DFT (r2SCAN) gives rock-salt VN in Fm-3m, no. 225 a ρ of 6.05 g cm⁻³, an energy above the convex hull of competing phases of 132 meV/atom, an energy of cohesion of 5.95 eV atom⁻¹ and a DOS at E<sub>F</sub> of 0.80 per eV per atom. As measured, it has a density of 6.1 g/cm³ (300 K) and a cohesive energy of 6.395 eV per atom (NaCl type).
r2SCAN+rVV10 predicts that VTlLiCsO<sub>4</sub> in Cmc2<sub>1</sub>, no. 36 has a magnetization M of 0.00 μB per atom.
DFT (r2SCAN) gives LiCuS4 in P2/m a second-largest principal plasma energy ħω_p as a fraction of the largest of 0.85 and a CIELAB a* − b* of -21.
PBEsol against the same mixture predicts that LiPdF2 in R-3m (compare: mixture) has a ΔE vs. competing-phase mixture (PBEsol) of -17 meV/atom.
DFT (r2SCAN) predicts that CsNb2HO5 in P2 has a ρ of 5.04 g cm⁻³, an energy above the convex hull of competing phases of 127 meV/atom and an energy of cohesion of 5.69 eV atom⁻¹.
DFT (r2SCAN) gives Li2WO4 in I-4 a V/N of 13.4 Å^3/atom. Experimentally, Li2WO4 (C2/c) has a volume of 10.36 Å³/atom (diffraction).
an independent-particle absorption spectrum (r2SCAN+rVV10, shifted to HSE06's gap) gives Be<sub>10</sub>P<sub>2</sub>Se<sub>7</sub> in P3m1, no. 156 a high-frequency dielectric constant ε<sub>∞</sub> in the independent-particle approximation of 6.35, an independent-particle birefringence Δn in the long-wavelength limit of 0.004, a long-wavelength refractive index (IPA) of 2.52, a difference in optical absorption threshold between polarizations of 0.08 eV and a calculated absorption onset relative to the band gap of 1.21 eV.
r2SCAN+rVV10 gives TaBiO<sub>4</sub> in C2/c, no. 15 a formation enthalpy of -2.47 eV atom⁻¹.
DFT (r2SCAN) predicts that Mg2HfRu2 in I4/mmm has a mean absorption cross section per unit volume of a small sphere in water at wavelengths from 700 to 1350 nm of 7.1 μm² per μm³ and a mean absorption cross section per unit volume of a small sphere in water at wavelengths from 400 to 700 nm of 16.6 μm² per μm³.
r2SCAN+U predicts that CoLiNa<sub>2</sub>F<sub>6</sub> in P-31m, no. 162 (remark: the magnetic order is undecided) has a largest atomic magnetic moment of 3.14 μ_B, a saturation magnetization of 0.00 T and an energetic preference for ferromagnetism over the lowest-lying alternative ordering of 0.0 meV per magnetic atom.
DFT (r2SCAN) predicts that KP<sub>2</sub>N<sub>3</sub>F<sub>2</sub> in P31m, no. 157 has a V/N of 13.6 Å^3/atom.
hybrid DFT (HSE06) gives YHO in Pnma a calculated direct gap E<sub>g</sub>^dir of 4.72 eV.
DFT (r2SCAN) predicts that PdF<sub>4</sub> in Fdd2, no. 43 has a proportion of κ<sub>L</sub> due to wave-like phonon tunnelling at 300 K (Boltzmann equation, r2SCAN) of 6 %, a lattice thermal conductivity anisotropy κ<sub>max</sub>/κ<sub>min</sub> at 300 K (r2SCAN) of 1.9, a smallest principal value of the lattice thermal conductivity tensor at 300 K calculated with the r²SCAN functional of 2.74 W/(m K), a mode-averaged phonon linewidth normalized by frequency at 300 K with the r2SCAN meta-GGA of 2.3 %, a κ<sub>L</sub> along the highest-κ direction at 300 K (r2SCAN, BTE) of 5.29 W/(m K) and a phonon MFP at 50% of cumulative κ<sub>L</sub> at 300 K from the Boltzmann transport equation with r2SCAN of 18.0 nm.
r2SCAN+rVV10 predicts that Nb<sub>2</sub>SrBa<sub>3</sub>O<sub>9</sub> in P6<sub>3</sub>/mmc, no. 194 has a formation enthalpy of -3.23 eV atom⁻¹.
hybrid DFT (HSE06) gives C3HSe in Cmcm a calculated direct gap E<sub>g</sub>^dir of 2.37 eV.
r2SCAN+rVV10 predicts that PdAg<sub>2</sub>I<sub>4</sub> in Cmce, no. 64 has a calculated electronic band gap of 0.47 eV.